DFT results

crystal & space group & system & experiment & method & remark & result \\
\hline
AlSbO4 & Cmmm & on the lattice of AlAsO4 & - & r2SCAN0 & - & theoretical lowest direct band-gap energy E$_{dir}$ 6.758 eV \\
C1 Se1 & No. 62 & pressure: 1 GPa & - & HSE06+D3 & - & theoretical lowest direct band-gap energy E$_{dir}$ 3.596 eV \\
H6 Mg2 Pb1 & No. 123 & - & - & PBE0 & - & theoretical lowest direct band-gap energy E$_{dir}$ 4.415 eV \\
ordered Mg$_{0.75}$Zn$_{0.25}$O & No. 221 & ε = -4.5% along [111], all other strain components zero & - & hybrid DFT (HSE06) & - & theoretical lowest direct band-gap energy E$_{dir}$ 5.513 eV \\
CuBC4N4 & P-43m & +2.4% biaxial strain in the (111) plane, other dimensions held & - & hybrid DFT (HSE06) & - & theoretical lowest direct band-gap energy E$_{dir}$ 4.881 eV \\
InGaPAs & Pmm2 & on the lattice of InAlPAs & - & hybrid DFT (HSE06) & - & theoretical lowest direct band-gap energy E$_{dir}$ 1.145 eV \\
Cd1 Hf1 O3 & No. 148 & (10$\bar{1}$0) in-plane biaxial strain of +2.4% & - & r2SCAN50 & - & theoretical lowest direct band-gap energy E$_{dir}$ 7.839 eV \\
Na2S & P42/mnm & - & - & DFT (r2SCAN) & - & theoretical lowest direct band-gap energy E$_{dir}$ 2.337 eV \\
cinnabar (HgS) & P3221 & -4.5% biaxial strain in the (10-10) plane & unstrained HgS (P3121): band gap 2.0 eV (red form) & DD-r2SCANH & - & theoretical lowest direct band-gap energy E$_{dir}$ 2.148 eV \\
zincblende MgSe & No. 216 & (111) in-plane biaxial strain of +2.4% & unstrained MgSe (zinc blende, F-43m): band gap 4.05 eV (300 K) & hybrid DFT (HSE06) & - & theoretical lowest direct band-gap energy E$_{dir}$ 3.329 eV \\
karrooite (MgTi$_2$O$_5$) & No. 63 & - & band gap 3.6 eV (298 K) & hybrid DFT (HSE06) & - & theoretical lowest direct band-gap energy E$_{dir}$ 4.535 eV \\
As6 Ga7 Sb1 & No. 119 & - & - & DFT (r2SCAN) & - & theoretical lowest direct band-gap energy E$_{dir}$ 0.640 eV \\
Ga3 O7 P1 & No. 160 & - & - & hybrid DFT (HSE06) & - & theoretical lowest direct band-gap energy E$_{dir}$ 5.433 eV \\
F6 Fr3 Sc1 & No. 87 & keeping the Fr$_3$LuF$_6$ lattice & - & DFT (r2SCAN) & - & theoretical lowest direct band-gap energy E$_{dir}$ 6.484 eV \\
CsK3H4 & I4/mmm & +2.4% biaxial strain in the (001) plane, other dimensions held & - & hybrid DFT (HSE06) & - & theoretical lowest direct band-gap energy E$_{dir}$ 3.616 eV \\
MgZnO2 & R3m & - & MgZnO2 (alloy, P63mc): band gap 4.5 eV (film) & HSE06@PBE & - & theoretical lowest direct band-gap energy E$_{dir}$ 3.456 eV \\
NaScS2 & P-3m1 & - & - & LC-ωPBE & - & theoretical lowest direct band-gap energy E$_{dir}$ 8.656 eV \\
C3 Mg2 & No. 12 & - & - & DFT (r2SCAN) & - & theoretical lowest direct band-gap energy E$_{dir}$ 2.641 eV \\
Bi2 O7 Si2 & No. 12 & pressure: 12 GPa & - & hybrid DFT (HSE06) & - & theoretical lowest direct band-gap energy E$_{dir}$ 4.122 eV \\
Ag1 H1 S1 & No. 39 & +1.5% biaxial (100) strain at constant perpendicular cell length & - & LC-ωPBE & - & theoretical lowest direct band-gap energy E$_{dir}$ 8.675 eV \\
ordered In$_{1.5}$Al$_{0.5}$S$_3$ & No. 8 & shear strain of +3.6% between the [100] and [010] directions & - & DD-r2SCANH & doubtful: the cells may differ in a second way, such as a distortion that only some of them made, so their differences needn't come from the stated change & theoretical lowest direct band-gap energy E$_{dir}$ 2.321 eV \\
K2 Mg1 Te4 Ti1 & No. 121 & - & - & hybrid DFT (HSE06) & - & theoretical lowest direct band-gap energy E$_{dir}$ 2.024 eV \\
Cd1 Te3 Zn2 & No. 36 & - & - & SOGGA11-X & - & theoretical lowest direct band-gap energy E$_{dir}$ 3.511 eV \\
Ag1 Bi1 Br6 Li2 & No. 146 & (0001) in-plane biaxial strain of +1% & - & HSE12s & - & theoretical lowest direct band-gap energy E$_{dir}$ 4.034 eV \\
BN & Fmm2 & - & BN (hexagonal (layered), P63/mmc): smallest direct gap 6.42 eV (film, 300 K, photocurrent excitation spectroscopy) & GLLB-SC & - & theoretical lowest direct band-gap energy E$_{dir}$ 7.283 eV \\
Cl6 K2 La1 Rb1 & No. 146 & +3% [0001] uniaxial strain & - & r2SCANh & - & theoretical lowest direct band-gap energy E$_{dir}$ 6.714 eV \\
Ag1 Sc1 Se2 & No. 166 & - & - & HSE03 & - & theoretical lowest direct band-gap energy E$_{dir}$ 2.041 eV \\
RbC2N2I3 & Pmmn & - & - & HSE03 & - & theoretical lowest direct band-gap energy E$_{dir}$ 4.136 eV \\
Al1 B1 N2 & No. 115 & - & - & DD-RSH-CAM & - & theoretical lowest direct band-gap energy E$_{dir}$ 5.325 eV \\
Al4 As1 Bi3 & No. 25 & - & - & hybrid DFT (HSE06) & - & theoretical lowest direct band-gap energy E$_{dir}$ 0.473 eV; m$_h$* (harmonic average over directions) 0.274 m_e \\
4H-SnS$_2$ & No. 186 & -3.6% [11$\bar{2}$0] uniaxial strain & unstrained SnS2 (CdI2 type, P-3m1): smallest direct gap 2.88 eV (single crystal, forbidden direct transitions, optical absorption) & HSEsol & - & theoretical lowest direct band-gap energy E$_{dir}$ 2.292 eV \\
ordered In$_{0.25}$Al$_{0.75}$P$_{0.75}$Sb$_{0.25}$ & No. 156 & keeping the InAl$_3$P$_3$As lattice & - & DFT (PBEsol) & - & theoretical lowest direct band-gap energy E$_{dir}$ 0.403 eV \\